SbFeCTe [Pmn21] by DFT-PBE → net magnetization 0.0 μ_B/atom
NbNiCo2 [P4/mmm] by DFT-PBEsol → atomic volume 12 Å3/atom
SnPtSe2S2, sheet, +4.5% biaxial strain in its plane by DFT-PBEsol → elastic strain energy 43.86 meV/atom, average in-plane stress σ_2D (+ tensile, − compressive) 3.707 N/m
Ga5AlSb6 [Pm] by DFT-PBEsol → formation energy per atom -0.1 eV/atom
ordered SnS0.5Se1.5 [P-3m1], (0001) in-plane biaxial strain of -1.5% by MACE-MPA-0+D3(BJ) (machine-learned potential) → atomic volume 24 Å3/atom
CsCl-type cobalt aluminide, keeping the CoFe lattice by DFT-PBE → average DOS within approximately ±0.2 eV of the Fermi level 0.375 states/eV per atom, maximum spin magnetic moment on a single atom 0.000 μB
MgZnGeSb2 [P-6m2] by DFT (LDA) → formation energy per atom 0.1 eV/atom
LaC6 [P63/mmc], keeping the YbC6 lattice by DFT-PBEsol (remark: doubtful) → average DOS within approximately ±0.4 eV of the Fermi level 0.191 states/eV per atom
galena (lead sulphide) [Fm-3m] by GW (G0W0 from PBE) → calculated minimum direct energy gap 0.537 eV [experiment: smallest direct gap 0.41 eV (rocksalt, 300 K, direct)]
ZrSiO4 [I-4m2], on the lattice of ZrTiO4 by DFT-HSE06 → calculated minimum direct energy gap 4.988 eV
Hf2ZrNbO8 [Pmm2] by MACE-MPA-0 (machine-learned potential) → atomic volume 11 Å3/atom
MgHg3S3Se [Pm] by DFT-PBE → D_calc 6.187 g cm⁻³, average nearest-neighbor distance 2.557 angstrom, lattice constant a 6.932 angstrom, b lattice parameter 4.245 angstrom, lattice parameter c 7.308 angstrom, conventional-cell β 90.01 degrees
CrFeBr4 [Cm] by LAK → average DOS within approximately ±0.2 eV of the Fermi level 0.554 states/eV per atom, spin polarization near the Fermi level -57.60 %, maximum spin magnetic moment on a single atom 3.765 μB
Ru (ruthenium metal) [Im-3m] by GFN1-xTB (tight binding) → energy relative to hcp 564.1 meV/atom
CdS (cadmium(II) sulfide) [P63mc] by Stillinger-Weber (force field) → atomic volume 25 Å3/atom [experiment: CdS (F-43m): volume 24.81 Å³/atom (diffraction)]
LaScAl2O6 [Imm2], +4.5% biaxial strain in the (010) plane by DFT (LDA) → calculated electronic band gap 3.5 eV